formula	symmetry	system	method	computed Eg [eV]	observed
CoAl6Ge2	P-6	-	M06-SX	0.00	-
MgAl2GeO6	P-3m1	-1.6% biaxial strain in the (0001) plane	QSGW	4.46	-
ZrNb3CrN5	Imm2	-	PBEsol+DMFT	0.00	-
TaPt	Pm-3m	on the lattice of TaCo	WC	0.00	unstrained TaPt (phase not stated): band gap 0 eV (a metal, no gap)
La2ScAlO6	R-3	-	HSE12s	6.37	-
Hf2ZrSnS8	P-1	P-1 order	N12	0.68	-
SrLaO4	Cm	-	HSE06 hybrid DFT	0.00	-
pyrochlore Lu2Pt2O7	-	-3.6% biaxial strain in the (111) plane, other dimensions held	HSE06 hybrid DFT	3.47	-
La4Ti3O12	R-3	-	HSE06 hybrid DFT	4.53	band gap 3.95 eV (powder, diffuse reflectance onset)
BaZn2Si2O7	Cmcm	-	HSE06 hybrid DFT	5.26	-
HfTiAg	P4/nmm	-	r2SCAN meta-GGA	0.00	-
LaRuPbSi	P21/m	+2% uniaxial strain along [010], other dimensions held	r2SCAN+SOC	0.00	-
Al4ZrGeS10	Amm2	-1% biaxial strain in the (100) plane	HSE06 hybrid DFT	1.38	-
YAgO2	P63/mmc	-	DFT (PBEsol)	2.60	-
Pb4SSe2Te	C2/m	+1.5% biaxial strain in the (001) plane, other dimensions held	HSE06 hybrid DFT	0.90	-
ordered Hf0.25Ti0.75O2	Immm	-	r2SCAN-L	2.13	-
Cl	Cmce	at 3 GPa	evGW0@r2SCAN	5.83	-
Sn2TeO6	P-31m	-	rev-vdW-DF2	1.96	-
HfFeNi6	P4/mmm	+1% uniaxial strain along [001]	DFT (PBEsol)	0.00	-
NbV2W9	Immm	+1.8% shear strain between [010] and [001]	DFT (PBEsol)	0.00	-
ordered Hg0.6Zn0.4Te	Cm	-	HSE06 hybrid DFT	0.68	-
Na2LiSbS4	I-4	on the lattice of Na2LiSbSe4	r2SCANh	3.16	-
ordered Cd0.5Zn0.5Te	P-4m2	+1% uniaxial strain along [110]	HSE06 hybrid DFT	1.72	-
Ge2SiC	R-3m	at 2 GPa	GFN1-xTB (tight binding)	0.00	-